Within HSE06, nickel niobate (space group P4₂/mnm) is found to have a theoretical bandgap energy of 3.45 eV. When NiNb2O6 (columbite-type orthorhombic, Pbcn) is measured, the band gap is 2.2 eV.

Within SevenNet-0 (machine-learned potential), K1 La1 O4 Ru1 (space group I4mm) ((001) in-plane biaxial strain of +4.5%) is found to have a V/N of 15.0 Å³/atom.

Within SevenNet-0 (machine-learned potential), Cl8 Na2 V3 (space group R3̄m) (remark: not the ground state) is found to have an enthalpy of formation of -1.44 eV per atom.

Within PBEsol, ordered Ga₀.₅Al₀.₅As (space group Pmc2₁) (remark: without LO-TO splitting) is found to have a highest-frequency Γ mode without LO–TO splitting of 360 cm^-1.

Ge1 N2 O1 Si1 (space group Cc) ((010) in-plane biaxial strain of +1.5%) was studied in HSE06@PBE, where its theoretical minimum vertical band gap equals 5.153 eV.

Within PBEsol, GaAl3As4 (space group Amm2) (+3% uniaxial strain along [100]) is found to have a theoretical minimum vertical band gap of 0.833 eV. In the lab, unstrained Ga0.25Al0.75As (alloy, F-43m) shows a smallest direct gap of 2.42 eV (300 K, Schottky barrier photoresponse).

GeScSbSe2Te2 (space group I-4m2) (-1.2% uniaxial strain along [001]) was studied in SevenNet-0 (machine-learned potential), where its V/N equals 28.4 Å³/atom.

Within PBE, Y4AsO4Cl (space group P2/m) (+0.5% uniaxial strain along [010]) is found to have a strain energy of 0.162 meV atom⁻¹ and a uniaxial stress (+ tensile, − compressive) of 0.667 GPa.

AlTa2IrCo8 (space group Cm) was studied in PET-OMat-S (machine-learned potential), where its V/N equals 12.2 Å³/atom.

Within MACE-MPA-0 (machine-learned potential), a sheet of WMoSe4 is found to have an average in-plane Young's modulus of the sheet of 119.0 N/m.

Within PBE, Co1 Pt3 Si4 (space group Pm) is found to have a density of states within about 0.2 eV of the Fermi energy of 0.266 states/eV per atom.

Ga3As2P (space group P3m1) was studied in PBEsol, where its enthalpy of formation equals -0.33 eV per atom.

N8 Pb1 Si5 (space group R3̄m) ((0001) in-plane biaxial strain of +3%) was studied in PBE, where its strain energy equals 29.72 meV atom⁻¹ and its average in-plane normal stress (+ tensile, − compressive) equals 15.72 GPa.

C3 Ta1 W1 Zr1 (space group P3m1) (cell parameters taken from TiWTaC₃) was studied in PBE, where its density of states within about 0.2 eV of the Fermi energy equals 0.312 states/eV per atom.

Within PBEsol, Al3 Cu1 Pr1 (space group I4mm) (+0.75% shear deformation between [110] and [001]) is found to have a density of states within about 0.2 eV of the Fermi energy of 1.761 states/eV per atom, a spin polarisation in the vicinity of the Fermi level of 82.31 %, a largest single-site spin moment (m_max) of 1.930 μ_B, a strain energy of -1.824 meV atom⁻¹ and a σ_shear of 0.441 GPa.

N8 Si5 Zr1 (space group I4̄) was studied in PBEsol, where its average electron effective mass equals 1.01 m₀.

Within SevenNet-0 (machine-learned potential), In1 P1 S4 (space group I4̄) ((001) in-plane biaxial strain of +2%) is found to have a V/N of 26.0 Å³/atom. In experiments on unstrained In1 P1 S4 (I-4), the volume is 23.87 Å³/atom (diffraction).

ordered AlTe₀.₅Se₀.₅ (space group R3m) was studied in PET-OMAD-S+D3(BJ) (machine-learned potential), where its enthalpy of formation equals -0.38 eV per atom.

Within PET-MAD-S 1.6 (machine-learned potential), Mo2 W1 (space group Fmmm) is found to have a V/N of 15.9 Å³/atom.

Al1 Co1 Mo2 (space group F4̄3m) was studied in LDA, where its Fermi velocity averaged over the Fermi surface equals 2.077 10⁵ m/s.

Within r²SCAN+SOC, Ge2 Hf3 (space group P4/mbm) ((110) in-plane biaxial strain of -3%) is found to have a theoretical bandgap energy of 0.00 eV. In experiments on unstrained Ge2 Hf3 (P4/mbm), the band gap is 0 eV (metallic, no gap).

Pb2SSe (space group P4/nmm) was studied in rev-vdW-DF2, where its V/N equals 27.9 Å³/atom.

Within PBE, Al4 Cd1 O8 Zn1 (space group F4̄3m) (+1.5% [110] uniaxial strain) is found to have a crystal density of 4.715 g/cc, an average nearest-neighbor distance ⟨dNN⟩ of 1.952 Å, a shortest center-to-vertex distance in the O coordination polyhedron of 1.919 Å, a maximum first-shell bond length around oxygen of 2.102 Å and a mean strain normal to the load axis of -0.449 %.

Within rev-vdW-DF2, HfGe (space group F-43m) is found to have a V/N of 28.2 Å³/atom.

Hf2PtNiGe2 (space group P-4m2) was studied in PBEsol, where its enthalpy of formation equals -0.89 eV per atom.

ordered Zr₀.₂₅Hf₀.₇₅Si (space group Pmm2) was studied in vdW-DF2, where its theoretical bandgap energy equals 0.00 eV.

scandium niobate (space group P4̄m2) was studied in PBE, where its theoretical minimum vertical band gap equals 2.043 eV. When ScNbO4 (monoclinic wolframite-type, P2/c) is measured, the band gap is 4.8 eV (powder, UV-vis diffuse reflectance).

niobium nitride (space group I4₁md) was studied in PET-OMat-S (machine-learned potential), where its elastic stiffness coefficient c44 equals 189.6 GPa, its Hill-averaged Poisson ratio equals 0.232, its longitudinal acoustic velocity (polycrystalline average) equals 8.549 km s⁻¹, its S-wave velocity of the polycrystalline material equals 5.049 km s⁻¹ and its θD from elastic constants equals 746.1 K. Measurements on NbN (hexagonal epsilon-NbN, P63/mmc) find a Poisson's ratio of 0.272 (ceramic, 300 K, ultrasonic interferometry), a longitudinal speed of sound of 8.77 km/s (ceramic, 300 K, ultrasonic interferometry), a transverse speed of sound of 4.91 km/s (ceramic, 300 K, ultrasonic interferometry) and a Debye temperature of 738 K (ceramic, 300 K, from elastic constants, ultrasonic interferometry).

Within HSE06@PBE, potassium hexabromoselenate (space group Fm3̄m) (under an applied pressure of 3 GPa) is found to have a theoretical minimum vertical band gap of 2.828 eV.

Within r2SCAN, K2AgInF6 (space group Fm-3m) (remark: doubtful) is found to have a mh* (harmonic average over directions) of 2.042 m₀.

Within LDA, Ge3 Si2 Sn1 (space group Imm2) is found to have a unit-cell edge length a of 4.015 Å, a unit-cell edge length b of 12.03 Å, a lattice parameter c of 5.683 Å, a crystal density of 4.752 g/cc, an average nearest-neighbor distance ⟨dNN⟩ of 2.413 Å and a shortest center-to-vertex distance in the Si coordination polyhedron of 2.378 Å.

TiWO5 (space group Pmma) was studied in PBE (remark: doubtful), where its mh* (harmonic average over directions) equals 2.079 m₀.